DFT results

Within r2SCAN+D3(BJ), Cl substituting for Se (site 3 of 7) in TiMo3Se7Te (P1) (1 in 14) is found to have a density of states within about 0.4 eV of the Fermi level of 0.345 states/eV per atom.

Within DFT (r2SCAN), a Hg-for-Cu substitution (Hg_Cu) (site 2 of 2) in Cu₂I₃ (Cc, monoclinic) (on 1 of 12 sublattice sites) is found to have a density of states within about 0.4 eV of the Fermi level of 0.808 states/eV per atom.

W₄Mo₅(110) surface (I4/mmm, tetragonal) (20.0-Å-thick slab) was studied in PET-MAD-S 1.6 (machine-learned potential), where its surface energy equals 3.2 J/m².

Measurements on BiSBr (Pnma) find a volume of 26.00 Å³/atom (diffraction). bismuth thiobromide (P2₁/m, monoclinic) was studied in HSE06+D3, where its volume equals 31 Å³ per atom.

A neutral vacant Pd site (Vac_Pd) in B2 CaPd (32-atom supercell, Ca-rich conditions) was studied in DFT (r2SCAN), where its formation energy equals -0.3 eV.

Within PET-MAD-S 1.6 (machine-learned potential), ScGaAl₈N₁₀ (Cm, monoclinic) is found to have a bulk modulus of 189 GPa.

Within hybrid DFT (HSE06), a Sc-for-Sn substitution (Sc_Sn) in ζ′-Au₅Sn (on 1 of 4 sublattice sites) (remark: doubtful) is found to have a substitution energy of -2.2 eV.

A neutral Mo-on-Ru antisite in Mo5RuIrAl (Pmm2) (32-atom cell) was studied in hybrid DFT (HSE06), where its density of states within about 0.4 eV of the Fermi level equals 0.449 states/eV per atom.

Within rVV10, a freestanding sheet of PdTeO₃ (P2₁/m, monoclinic) (1 layer thick) is found to have a calculated smallest direct gap of 1.246 eV.

Within N12, an Ag-for-Cr substitution (Ag_Cr) in A15 Cr₃Ge (on 1 of 24 sublattice sites) (remark: doubtful: it includes the strain energy of another functional's geometry) is found to have a substitution energy of 3.0 eV.

Within hybrid DFT (HSE06), a neutral vacant O site (Vac_O) (site 7 of 8) in MgFe₂P₂O₈ (P1, triclinic) (26-atom supercell) (remark: doubtful) is found to have a calculated widest gap near the Fermi level of 2.564 eV and a calculated gap between filled and empty levels of 2.564 eV.

A neutral vacant Se site (Vac_Se) (site 2 of 2) in Pd₃Se₄ (R3̄m, rhombohedral) (28-atom supercell) was studied in HSE03, where its density of states within about 0.4 eV of the Fermi level equals 0.282 states/eV per atom.

Neutral B in an interstitial position (Bᵢ) in HfTiMo₂N₂ (Pm, monoclinic) (24-atom cell, chemical potentials of the pure elements) was studied in DFT (r2SCAN), where its formation energy equals 0.6 eV.

Within DFT (r2SCAN), Co₂Pt₂NiAl(010) surface (C2/m, monoclinic) (5.5-Å-thick slab) is found to have a surface energy of 2.0 J/m².

Within HSEsol, RbLiRuF₆ (P312, trigonal) is found to have a calculated band gap of 2.5 eV.

Within PBEsol+D3, Be₂SeTe (I4̄2d, tetragonal) (remark: doubtful) is found to have an electron effective mass of 0.34 electron masses.

Zr₄N₃ (I4/mmm, tetragonal) was studied in HSEsol, where its density of states within about 0.2 eV of the Fermi level equals 0.375 states/eV per atom.

Within DFT (r2SCAN), strontium nickelate (Pm3̄m, cubic) is found to have a lattice constant a of 3.804 Å.

A neutral S-on-Te antisite (S_Te) (site 2 of 5) in Cd₅ZnSTe₅ (P3m1, trigonal) (36-atom cell, chemical potentials of the pure elements) was studied in GAM (remark: doubtful: it includes the strain energy of another functional's geometry), where its formation energy equals -0.4 eV.

Within DFT (r2SCAN), Ta₂CN(112̄0) surface (P6̄m2, hexagonal) (7.4-Å-thick slab) is found to have a mean distance to the nearest neighbour of 2.136 Å, a distance between the film's outermost nuclei of 5.729 Å and a shortest distance between two atoms of 2.020 Å.

Ta₄NbW₁₁ (P4̄m2, tetragonal) was studied in DFT-PBEsol, where its density of states within about 0.4 eV of the Fermi level equals 0.447 states/eV per atom.

Fe₅Co₃PtNi (P4mm, tetragonal) was studied in DFT-PBEsol (remark: without LO-TO splitting), where its highest zone-center phonon equals 279 cm⁻¹.

A S-for-P substitution (S_P) (3-fold site) in Mg₃Cu₂Zn₂P₄ (P3̄m1, trigonal) (on 1 of 12 sublattice sites) was studied in SOGGA, where its density of states within about 0.4 eV of the Fermi level equals 0.152 states/eV per atom.

Within BEEF-vdW, MgCd₄Se₅(100) surface (I4̄, tetragonal) (9.6-Å-thick slab) is found to have an ionization energy of 5.8 eV.

Within hybrid DFT (HSE06), an Ir-for-Nb substitution (Ir_Nb) in CrB-type niobium monoboride (on 1 of 14 sublattice sites) (remark: doubtful: it includes the strain energy of another functional's geometry) is found to have a substitution energy of 2.1 eV.

Ti₂TaNbC₄(110) surface (P4mm, tetragonal) (8.8-Å-thick slab) was studied in GAM, where its density of states within about 0.2 eV of the Fermi level equals 0.218 states/eV per atom.

Within PET-OMAD-S (machine-learned potential), Ta₉Zn₂Pd₂₅ (Immm, orthorhombic) (intermediate pair) is found to have an interaction energy of the pair (negative for attraction) of -0.010 eV.

Within PET-OMat-S (machine-learned potential), a K-for-Ba substitution (K_Ba) in BaSrCa₂Cu (P2/m, monoclinic) (on 1 of 6 sublattice sites) is found to have a substitution energy of 0.2 eV.

Within MS0, SrSnS₃(112̄0) surface (R3̄, rhombohedral) (10.2-Å-thick slab) is found to have a calculated smallest direct gap of 1.586 eV.

Within DFT-PBEsol, the (010) surface of TaWMo3 (Cm) (8.9 Å film) is found to have a calculated band gap of 0.0 eV.

YAlN₂(010) surface (Pna2₁, orthorhombic) (3.5-Å-thick slab) was studied in DFT-PBEsol, where its ionization energy equals 3.6 eV.

Within hybrid DFT (HSE06), FePt₂(001) surface (I4/mmm, tetragonal) (22.6-Å-thick slab) is found to have a density of states within about 0.2 eV of the Fermi level of 0.408 states/eV per atom, a spin polarisation near the Fermi level of -32.24 % and a largest spin moment on one atom of 3.537 μB.